Simulation summary

compound & space group & case & functional & remark & result & expt. \\
\hline
AlTa & Pm$\bar{3}$m & - & DFT (PBE) & - & average volume per atom 17 Å³ per atom & - \\
SnGe2O6 & C2 & -2% biaxial strain in the (010) plane & DFT (PBE) & - & average volume per atom 15 Å³ per atom & - \\
normal spinel Al$_2$MgO$_4$ & - & -0.5% biaxial strain in the (001) plane & DFT (PBEsol) & - & softest optical mode frequency at q = 0 (negative if unstable) 253.1 1/cm; mean clamped-ion dielectric constant 3.080; long-wavelength index of refraction (isotropic average) 1.755; optical birefringence (extraordinary minus ordinary) 0.000 & unstrained Al2MgO4 (Fd-3m): electronic permittivity = 2.96 (square of refractive index), refractive index = 1.714 (at 589 nm) \\
Mo4STe7 & Pm & - & rev-vdW-DF2 & - & average volume per atom 24 Å³ per atom & - \\
Co$_2$YLiF$_8$ & I422 & - & PBE+U & - & magnetization M 0.0 Bohr magnetons per atom & - \\
V$_3$ZrO$_8$ & C2/m & -3% uniaxial strain along [010] & DFT (PBE) & - & magnetization M 0.2 Bohr magnetons per atom & - \\
α-LiFeO2-type InLiO$_2$ & - & +1% uniaxial strain along [001] & DFT (PBE) & - & energy difference ΔE with respect to the unstrained lattice 0.199 meV per atom; uniaxial normal stress (compression negative) 0.505 GPa & - \\
YSc2N3 & P-3m1 & - & DFT (PBEsol) & - & configurational energy (P2/m ordering taken as zero) -18.41 meV per atom & - \\
V2Mn2Co11Ge5 & R-3m & - & DFT (PBE) & - & highest spin magnetic moment among all atomic sites 3.180 Bohr magnetons & - \\
ordered Cd$_{0.75}$Hg$_{0.25}$Te & Cm & +1% biaxial strain in the (100) plane & Stillinger-Weber (force field) & - & energy difference ΔE with respect to the unstrained lattice 1.623 meV per atom; mean in-plane stress (negative in compression) 0.755 GPa & - \\
NbTa$_2$N$_3$ & P$\bar{6}$m2 & - & LAK & - & D(E) averaged from about 0.4 eV below to about 0.4 eV above E$_F$ 0.260 states/eV per atom & - \\
Sn$_2$CO$_6$ & C222 & - & HSE06@PBE & - & calculated E$_g$^dir 3.573 eV & - \\
alpha-cristobalite SiO$_2$ & - & +1% uniaxial strain along [110] & DFT (PBE) & - & calculated energy gap 5.4 eV & unstrained SiO2 (amorphous): band gap = 8.8 eV (photoconductivity threshold taken as the gap) \\
In$_3$Ga$_2$ScN$_6$ & C2/m & +1% uniaxial strain along [001] & r2SCAN meta-GGA & - & CBM effective mass 0.15 mₑ & - \\
GeAsSe & - & isolated sheet & PET-MAD-S 1.6+D3(BJ) (machine-learned potential) & without LO-TO splitting & top zone-centre optical mode 314 1/cm & - \\
RuNaO$_2$ & R$\bar{3}$m & -4.5% uniaxial strain along [0001], other dimensions held & PET-OMat-S+D3(BJ) (machine-learned potential) & - & softest optical mode frequency at q = 0 (negative if unstable) 216.4 1/cm & - \\
HfZrSi4N8 & Pm & - & DFT (PBEsol) & doubtful & hole conductivity effective mass (directional harmonic mean) 1.943 mₑ & - \\
InTlK$_2$ & F$\bar{4}$3m & - & TPSS & - & D(E) averaged from about 0.2 eV below to about 0.2 eV above E$_F$ 0.251 states/eV per atom; mean Fermi speed 5.620 10⁵ m/s & - \\
HfSeTe & - & sheet & DFT-LDA & - & work function φ 5.0 eV & - \\
In2SbAsSeTe5 & Pm & +2% biaxial strain in the (001) plane, other dimensions held & PBE+D3(BJ) & doubtful & D(E) averaged from about 0.2 eV below to about 0.2 eV above E$_F$ 0.245 states/eV per atom & - \\
ordered Cs$_{0.5}$Rb$_{0.5}$CdF$_3$ & Fm$\bar{3}$m & -2% uniaxial strain along [111] & mBJ & - & calculated E$_g$^dir 6.289 eV & - \\
ordered Ge$_{0.25}$Si$_{0.75}$O$_2$ & P2/m & -0.8% uniaxial strain along [100] & HSE06@PBE & - & calculated E$_g$^dir 5.943 eV & - \\
β-Sn$_3$N$_4$ & - & -1% biaxial strain in the (0001) plane & PET-OMAD-S+D3(BJ) (machine-learned potential) & - & average volume per atom 16 Å³ per atom & - \\
Hg$_2$Cd$_4$SeTe$_5$ & P3m1 & -1.2% biaxial strain in the (0001) plane & MACE-MPA-0 (machine-learned potential) & - & average volume per atom 35 Å³ per atom & - \\
HgZnTe2 & P63mc & - & Stillinger-Weber (force field) & - & average volume per atom 31 Å³ per atom & - \\
InHf$_2$C MAX phase & - & +4.5% biaxial strain in the (0001) plane, other dimensions held & DFT (PBE) & - & avg. NN distance r$_{NN}$ 2.556 Å; shortest C–neighbor distance in the first coordination shell 2.332 Å; maximum first-shell bond length around carbon 2.332 Å & - \\
TaSiC$_2$ & Pm & +2% biaxial strain in the (001) plane & DFT-LDA & doubtful & energy difference ΔE with respect to the unstrained lattice 10.91 meV per atom & - \\
SiBr$_4$ & P2$_1$/c & at 0.5 GPa & rev-vdW-DF2 & - & CBM effective mass 0.59 mₑ & - \\
Zn$_6$S$_5$Se & P3m1 & - & DFT (PBEsol) & - & E$_{form}$ -0.8 eV atom⁻¹ & - \\
Ga$_6$InSb$_7$ & Imm2 & +1.5% uniaxial strain along [010] & DFT (PBEsol) & - & lattice parameter along the a axis 4.365 Å; lattice parameter b 31.02 Å; lattice parameter c 6.120 Å; density 5.553 g/cm³; avg. NN distance r$_{NN}$ 2.666 Å; shortest Sb–neighbor distance in the first coordination shell 2.652 Å & - \\
PbGe & F$\bar{4}$3m & - & PET-OMAD-S (machine-learned potential) & - & modulus of rigidity (Hill average) 9.97 GPa; Hill Young's modulus E$_H$ 27.56 GPa; elastic stiffness constant C$_{11}$ 45.04 GPa; elastic stiffness constant C$_{12}$ 35.83 GPa; elastic stiffness constant C$_{44}$ 16.62 GPa; ν (Hill average) 0.382 & - \\
Ti2Hf2VN5 & I4mm & - & RPBE & doubtful & average volume per atom 11 Å³ per atom & - \\